Task: estimate the PBE result for Nb2AsP (Imm2).
Answer: longest distance from Nb to its first shell of neighbours 2.632 Å

Q: What does PBEsol give for ordered In0.8Al0.2P0.6Sb0.4 (Cm, #8)?
A: The lowest optical phonon at the zone centre (negative if imaginary) is 31.37 cm⁻¹.

Task: estimate the PBEsol result for Al3ScO6 (R3, #146) (biaxially strained by -0.5% in the (0001) plane).
Answer: strain normal to the (0001) plane 0.329 %

Q: What does PBEsol give for NbTi2Ge6 (C222, #21) (biaxially strained by -2% in the (010) plane)?
A: The density of states within about 0.2 eV of the Fermi level is 0.334 states/eV per atom.

Task: estimate the PBEsol result for ordered Hg0.5Zn0.5Se (P3m1, #156).
Answer: lowest optical phonon at the zone centre (negative if imaginary) 28.43 cm⁻¹

Q: What does PET-MAD-S 1.6 (machine-learned potential) give for NaMgSb (P4/nmm)?
A: The volume is 27.2 Å³ per atom.
Experimentally, it has a volume of 27.57 Å³/atom (diffraction).

Q: What does PBEsol give for Co6LiP4 (P-6m2, #187)?
A: The density of states within about 0.4 eV of the Fermi level is 0.593 states/eV per atom.

Task: estimate the PBEsol result for ordered Al0.5Ga0.5P (Pmm2, #25).
Answer: volume 20.4 Å³ per atom

Task: estimate the r2SCAN result for a nanosheet of tungsten disulfide (both in-plane lattice constants changed by -1%).
Answer: energy relative to the unstrained cell 3.799 meV/atom and mean in-plane stress, positive in tension -2.009 N/m

Task: estimate the LAK result for cubic calcium stannate.
Answer: volume 13.1 Å³ per atom
When it is measured, the volume is 12.28 Å³/atom (diffraction).

Q: What does GFN1-xTB (tight binding) give for SnSi2Ge3 (P3m1, #156) (-1% strain applied along the [1-100] axis)?
A: The energy relative to the unstrained cell is 0.641 meV/atom and the uniaxial stress, positive in tension is -0.721 GPa.

Q: What does mBJ give for Cd5HgS5Se (P3m1) (at 0.5 GPa)?
A: The calculated smallest direct gap is 1.647 eV.

Task: estimate the r2SCAN result for a nanosheet of ordered Sn0.5Ge0.5Bi2Se4 (remark: doubtful: the gap is so narrow that the bands may be crossed or inverted).
Answer: calculated smallest direct gap 0.305 eV

Task: estimate the r2SCAN result for NiH (Fm-3m).
Answer: volume 6.3 Å³ per atom

Task: estimate the PBE+D3 result for GaCuSSe (Pmm2, #25) (+2% (001) biaxial strain, out-of-plane dimension fixed).
Answer: calculated band gap 0.00 eV
When unstrained GaCuSSe (I-42d) is measured, the band gap is 2.08 eV (experimental value quoted from Samanta).

Q: What does PBEsol give for ordered Sn0.5Si0.25Ge0.25O2 (Pmmm, #47) (biaxially strained by +1% in the (001) plane)?
A: The electron effective mass is 0.21 electron masses.

Q: What does PBE give for ordered AlP0.75Sb0.25 (Amm2, #38)?
A: The formation energy is -0.45 eV per atom.

Task: estimate the r2SCAN result for trizinc diantimonide (Pn-3m, #224) (remark: doubtful).
Answer: density of states within about 0.2 eV of the Fermi level 0.239 states/eV per atom

Task: estimate the PBE result for Ni3CoSi8 (R-3m, #166) (biaxially strained by -0.5% in the (0001) plane).
Answer: density of states within about 0.4 eV of the Fermi level 0.230 states/eV per atom, energy relative to the unstrained cell 0.641 meV/atom and mean in-plane stress, positive in tension -1.503 GPa

Task: estimate the rVV10 result for ordered W0.5Mo0.5SeTe (P3m1, #156).
Answer: volume 23.9 Å³ per atom

Task: estimate the PBEsol result for PbAu2 (Fd-3m, #227) (biaxially strained by +1.6% in the (001) plane) (remark: doubtful: the k-mesh, or the interpolation on it, may be too coarse).
Answer: energy relative to the unstrained cell 3.965 meV/atom and mean in-plane stress, positive in tension 1.868 GPa

Q: What does r²SCAN+rVV10 give for Pt2SnS6 (P-3m1, #164)?
A: The calculated smallest direct gap is 1.398 eV.

Q: What does LDA+SOC give for ordered HgTe0.5S0.5 (P4/mmm, #123) (using the In2TeS cell parameters) (remark: doubtful)?
A: The density of states within about 0.2 eV of the Fermi level is 0.841 states/eV per atom and the mean Fermi velocity is 3.715 10⁵ m/s.

Q: What does PBEsol give for Co2As (P4/nmm) (on the lattice of Cu2As)?
A: The density of states within about 0.2 eV of the Fermi level is 1.482 states/eV per atom, the spin polarisation near the Fermi level is -76.67 % and the largest spin moment on one atom is 1.139 μB.